Simulation summary

## Sr2Pm4H2O7 in C2/m
HSE06 results
remark: 4f levels left out
calculated band gap Eg: 4.10 eV

## LiGaSe2 in Pna2_1
HSE06 results
calculated band gap Eg: 3.26 eV
measured: band gap 3.66 eV (at 80 K, from the optical absorption edge, on a single crystal)

## Y3Si2O8Cl in Pnma
HSE06 results
calculated band gap Eg: 6.31 eV

## Na2NiCo2S4 in C2/m
HSE06 results
calculated band gap Eg: 2.22 eV

## BaSrTh2O6 in R3
r2SCAN results
calculated band gap Eg: 4.32 eV

## LuAlTeO6 in P312
HSE06 results
calculated band gap Eg: 5.49 eV

## KAgO2 in Pmmm
r2SCAN+rVV10 results
calculated band gap Eg: 0.96 eV

## ICl in P21/c
HSEsol results
calculated band gap Eg: 2.89 eV

## ordered ZrBr1.5Cl0.5 in Pm
HSE06 results
calculated band gap Eg: 1.19 eV

## ordered TlI0.5Br0.5 in R-3m
HSE06 results
calculated band gap Eg: 2.63 eV

## Mn3FeTe4 in I-42m
HSE06 results
calculated band gap Eg: 2.41 eV

## CeBiThF4 in P6_3mc
r2SCAN+U results
calculated band gap Eg: 0.60 eV